Calculated properties

Compound; Space group; System; Theory; Remark; Result; measured
orthorhombic CoAsO4; Pnc2; Ni_{Co}, substitution level 1/4; HSE06; doubtful; computed maximum bandgap in the neighbourhood of the Fermi energy 1.429 eV; -
MgAgAs-type TiPtGe; -; Se_{Ti}, substitution level 1/8; r2SCAN; -; "computed maximum bandgap in the neighbourhood of the Fermi energy 0.972 eV; computed highest occupied to lowest unoccupied eigenvalue gap 0.972 eV"; -
tetragonal Sr2MnS2F2; P-4m2; Cr_{Mn}, substitution level 1/4; r2SCANh; doubtful; computed maximum bandgap in the neighbourhood of the Fermi energy 1.555 eV; -
trigonal Cd3Hg3S5Te; P3m1; neutral V_{Cd} (site 2 of 3), 36 atoms/cell; HSE06; -; computed maximum bandgap in the neighbourhood of the Fermi energy 0.484 eV; -
In5P2As3; F222; Se substituting for As (site 2 of 2), 1 in 9; HSE06; -; "computed maximum bandgap in the neighbourhood of the Fermi energy 0.609 eV; computed highest occupied to lowest unoccupied eigenvalue gap 0.000 eV"; In5P2As3 (alloy, F-43m): band gap 0.79 eV (film, 77 K, photoluminescence)
rhombohedral NiPtO3; R-3; F_{O}, substitution level 1/24; HSE06; "not the ground state; doubtful"; "computed maximum bandgap in the neighbourhood of the Fermi energy 2.543 eV; computed highest occupied to lowest unoccupied eigenvalue gap 2.543 eV; total magnetization of the cell 15 μB"; -
tetragonal PbO; P4/nmm; Ta_{Pb}, Ta doping level: 25%; r2SCAN+rVV10; -; "computed maximum bandgap in the neighbourhood of the Fermi energy 1.172 eV; computed highest occupied to lowest unoccupied eigenvalue gap 0.000 eV"; undoped PbO (α-PbO litharge, tetragonal, P4/nmm): band gap 1.92 eV
orthorhombic Pb3O4; Pbam; -; HSE06; -; "computed maximum bandgap in the neighbourhood of the Fermi energy 2.041 eV; computed highest occupied to lowest unoccupied eigenvalue gap 2.041 eV"; Pb3O4 (red lead, P42/mbc): band gap 2.25 eV
monoclinic In2GeSiO7; Cm; -; WC; -; "computed maximum bandgap in the neighbourhood of the Fermi energy 2.398 eV; computed highest occupied to lowest unoccupied eigenvalue gap 2.398 eV"; -
orthorhombic Sr2PtH6; Cmce; neutral V_{Sr}, 36 atoms/cell; MGGAC; -; "computed maximum bandgap in the neighbourhood of the Fermi energy 1.655 eV; computed highest occupied to lowest unoccupied eigenvalue gap 0.000 eV"; -
rhombohedral YSc6InN8; R3m; -; HSE06; -; "computed maximum bandgap in the neighbourhood of the Fermi energy 1.206 eV; computed highest occupied to lowest unoccupied eigenvalue gap 1.206 eV"; -
β-Al2TiO5; Cmcm; Ni substituting for Al, 12.5% Ni; r2SCAN; doubtful: the run may have ended in a false, metastable or unconverged electronic or spin state; "computed maximum bandgap in the neighbourhood of the Fermi energy 1.274 eV; computed highest occupied to lowest unoccupied eigenvalue gap 0.544 eV"; -
monoclinic AgZn2GaSe4; Pm; Pb_{Ga}, substitution level 1/4; r2SCAN; -; "computed maximum bandgap in the neighbourhood of the Fermi energy 1.010 eV; computed highest occupied to lowest unoccupied eigenvalue gap 0.000 eV"; -
MgCd2Se3; C2/m; -; HSE06; -; "computed maximum bandgap in the neighbourhood of the Fermi energy 0.826 eV; computed highest occupied to lowest unoccupied eigenvalue gap 0.826 eV"; -
monoclinic ZrSnS2Se2; Cc; neutral V_{Se} (next to 2 Sn and 1 Zr), 24 atoms/cell; B3LYP; -; "computed maximum bandgap in the neighbourhood of the Fermi energy 0.941 eV; computed highest occupied to lowest unoccupied eigenvalue gap 0.941 eV"; -
cubic AgBC4N4; P-43m; -; DD-PBE0; -; "computed maximum bandgap in the neighbourhood of the Fermi energy 8.673 eV; computed highest occupied to lowest unoccupied eigenvalue gap 8.673 eV"; -
trigonal GaAl2BP4; P3m1; -; PBEsol; -; "computed maximum bandgap in the neighbourhood of the Fermi energy 0.752 eV; computed highest occupied to lowest unoccupied eigenvalue gap 0.752 eV"; -
Cs3Ag2Cl3Br2; Fmmm; Te substituting for Cl (next to 6 Cs), 1 in 9; vdW-DF2; doubtful; "computed maximum bandgap in the neighbourhood of the Fermi energy 1.663 eV; computed highest occupied to lowest unoccupied eigenvalue gap 0.000 eV"; -
monoclinic Ga2AlP3; Cm; neutral V_{P} (site 3 of 6), 36 atoms/cell; MS1; -; "computed maximum bandgap in the neighbourhood of the Fermi energy 1.212 eV; computed highest occupied to lowest unoccupied eigenvalue gap 0.000 eV"; -
monoclinic Ga2AlN3; Pm; Mg_{Al} (site 2 of 2), substitution level 1/8; HSE06; doubtful: a missing or small moment may come from starting with too little spin, or none; "computed maximum bandgap in the neighbourhood of the Fermi energy 3.598 eV; computed highest occupied to lowest unoccupied eigenvalue gap 0.000 eV; total magnetization of the cell 0.000 μB; maximum atom-resolved spin moment 0.000 μB"; Ga2AlN3 (alloy, P63mc): band gap 4.09 eV (film, photoluminescence peak)
orthorhombic Ca2Bi2O7; Imma; Ti_{Bi} (site 2 of 2), substitution level 1/8; CAM-B3LYP; doubtful; computed maximum bandgap in the neighbourhood of the Fermi energy 2.990 eV; -
bridgmanite (MgSiO3); Pnma; -; PBEsol+U; -; "computed maximum bandgap in the neighbourhood of the Fermi energy 5.963 eV; computed highest occupied to lowest unoccupied eigenvalue gap 5.963 eV"; MgSiO3 (enstatite, Pbca): band gap 8.8 eV (300 K, normal-incidence specular reflectance)
Pb8S5Se3; Cm; Sb substituting for Se (site 3 of 3), 11.1% Sb; r2SCAN; -; "computed maximum bandgap in the neighbourhood of the Fermi energy 0.575 eV; computed highest occupied to lowest unoccupied eigenvalue gap 0.000 eV"; -
α-TeO2; P41212; -; LDA; -; "computed maximum bandgap in the neighbourhood of the Fermi energy 2.952 eV; computed highest occupied to lowest unoccupied eigenvalue gap 2.952 eV"; optical gap 3.75 eV (α)
trigonal CsFeS2O8; P-3; N_{O} (2-fold site), N doping level: 12.5%; N12-SX; not the ground state; "computed maximum bandgap in the neighbourhood of the Fermi energy 2.844 eV; computed highest occupied to lowest unoccupied eigenvalue gap 2.677 eV; total magnetization of the cell 4 μB; maximum atom-resolved spin moment 2.754 μB"; -
rhombohedral Ga2Al4As5Sb; R3; B_{Ga} (next to 4 As), substitution level 1/8; HSE06; -; "computed maximum bandgap in the neighbourhood of the Fermi energy 1.371 eV; computed highest occupied to lowest unoccupied eigenvalue gap 1.371 eV"; -
Mg3Cd2ZnS6; P3m1; neutral Zn vacancy, 48-atom cell; GAM; -; "computed maximum bandgap in the neighbourhood of the Fermi energy 2.237 eV; computed highest occupied to lowest unoccupied eigenvalue gap 0.000 eV"; -
delafossite LaCuO2; -; -; r2SCAN; -; "computed maximum bandgap in the neighbourhood of the Fermi energy 2.738 eV; computed highest occupied to lowest unoccupied eigenvalue gap 2.738 eV"; -
tetragonal AgZn2AlS4; I-42m; -; HSE06; -; "computed maximum bandgap in the neighbourhood of the Fermi energy 3.093 eV; computed highest occupied to lowest unoccupied eigenvalue gap 3.093 eV"; -
Ca4BiTe2Br; I4/mmm; As substituting for Bi, 1 in 5; HSE06; -; "computed maximum bandgap in the neighbourhood of the Fermi energy 1.847 eV; computed highest occupied to lowest unoccupied eigenvalue gap 1.847 eV"; -
orthorhombic In2Ga3AlAs6; Pmm2; neutral In_{Ga} (site 2 of 2), 48 atoms/cell; PBEsol+D3(BJ); -; "computed maximum bandgap in the neighbourhood of the Fermi energy 0.207 eV; computed highest occupied to lowest unoccupied eigenvalue gap 0.207 eV"; -
monoclinic SnPSe3; P21/c; Si_{Sn}, substitution level 1/8; HSE06; -; "computed maximum bandgap in the neighbourhood of the Fermi energy 2.350 eV; computed highest occupied to lowest unoccupied eigenvalue gap 2.350 eV"; undoped SnPSe3 (P21/c): band gap 1.73 eV (single crystal)